First-principles data

With SevenNet-l3i5 (machine-learned potential), we obtain for Sr₂TcO₄ (I4/mmm, #139) an atomic volume of 14.1 Å³/atom.
Calculations on TiRh₂Ge (I4/mmm, #139) with r2SCAN+SOC yield an atomic volume of 14.1 Å³/atom.
Calculations on InSb₂ (P6/mmm, #191) with PET-OMat-S (machine-learned potential) yield an atomic volume of 28.6 Å³/atom.
Calculations on TiNbMnRu (F4̄3m, #216) with PET-OMat-S (machine-learned potential) yield an atomic volume of 14.7 Å³/atom.
Calculations on Cs4BeP2 (R-3m) with DFT-PBEsol yield an atomic volume of 38.6 Å³/atom.
With DFT-r2SCAN, we obtain for Mn₂Fe₃Co₂ (C2/m, #12) an atomic volume of 12.3 Å³/atom.
Calculations on TiTa₂Ru₅Al₂ (P4/mmm, #123) with DFT-r2SCAN yield an atomic volume of 14.6 Å³/atom.
Calculations on PdSiSe₃ (C2/m, #12) with r2SCAN+rVV10 yield an atomic volume of 23.9 Å³/atom.
With DFT-r2SCAN, we obtain for LaTiNi₂Ge₂ (P3̄m1, #164) an atomic volume of 17.3 Å³/atom.
With MACE-MPA-0 (machine-learned potential), we obtain for ordered Zr₂Al₀.₅In₀.₅ (Amm2, #38) an atomic volume of 21.4 Å³/atom.
Calculations on NaAg₂Cl₃ (I4/mmm, #139) with MS-PBEl yield an atomic volume of 22.8 Å³/atom.
With PET-OMat-S (machine-learned potential), we obtain for Ga₆Al₂PNAs₆ (Amm2, #38) an atomic volume of 21.3 Å³/atom.
With DFT-PBEsol, we obtain for Hg₃SeTe₂ (I4̄m2, #119) an atomic volume of 32.7 Å³/atom.
Calculations on Sr₄MgIn₃ (R3̄m, #166) with PET-MAD-S 1.6 (machine-learned potential) yield an atomic volume of 34.0 Å³/atom.
As measured, MoNi3 (Pmmn) has a volume of 11.90 Å³/atom (diffraction). Calculations on D022 MoNi₃ (I4/mmm, #139) with EAM (force field) yield an atomic volume of 11.9 Å³/atom.
In the lab, SrO (Fm-3m) shows a volume of 14.99 Å³/atom (diffraction). Calculations on strontium oxide (P4₂/mnm, #136) with DFT-HSE06 (remark: doubtful: two programs disagree under PBEsol) yield an atomic volume of 22.7 Å³/atom.
Calculations on Sn₂Ge₃Si (Cm, #8) with PET-MAD-S 1.6 (machine-learned potential) yield an atomic volume of 26.1 Å³/atom.
With DFT-PBEsol, we obtain for Mn4Co5Ni (P4/mmm) an atomic volume of 10.9 Å³/atom.
Calculations on ScUCo3Ge (P63mc) with AM05 yield an atomic volume of 13.7 Å³/atom.
With DFT-r2SCAN, we obtain for InAl₃P₃As (Cm, #8) an atomic volume of 22.3 Å³/atom.
With DFT-r2SCAN, we obtain for InAl3P3Sb (Pm) an atomic volume of 23.8 Å³/atom.
With DFT-r2SCAN, we obtain for CdBiO₃ (R3, #146) an atomic volume of 14.4 Å³/atom.
With DFT-HSE06, we obtain for La₅Y₃Bi₄As₂Te₂ (Cm, #8) an atomic volume of 32.1 Å³/atom.
With DFT-r2SCAN, we obtain for InGaB₂As₄ (P1, #1) an atomic volume of 19.0 Å³/atom.
With PET-OMat-S (machine-learned potential), we obtain for RbNa2Bi (Pmmn) an atomic volume of 40.0 Å³/atom.
Calculations on Na₂LaYTe₂S₂ (P2/m, #10) with PET-OMat-S (machine-learned potential) yield an atomic volume of 29.9 Å³/atom.
With PBEsol+D3(BJ), we obtain for K2NaGaH6 (Fm-3m) an atomic volume of 12.3 Å³/atom.
Calculations on TaMo₃Ir₈Co₄ (Cm, #8) with MACE-MPA-0 (machine-learned potential) yield an atomic volume of 13.8 Å³/atom.
With PET-MAD-S 1.6 (machine-learned potential), we obtain for HfWS4 (P21) an atomic volume of 18.3 Å³/atom.
Calculations on Li2UBr6 (C2/m) with PET-OMat-S+D3(BJ) (machine-learned potential) yield an atomic volume of 28.1 Å³/atom.
Calculations on NbRh₃In₂ (P4/mmm, #123) with DFT-r2SCAN yield an atomic volume of 16.2 Å³/atom.
With DFT-PBEsol, we obtain for RuIr₅Ga₄ (P4/mmm, #123) an atomic volume of 13.8 Å³/atom.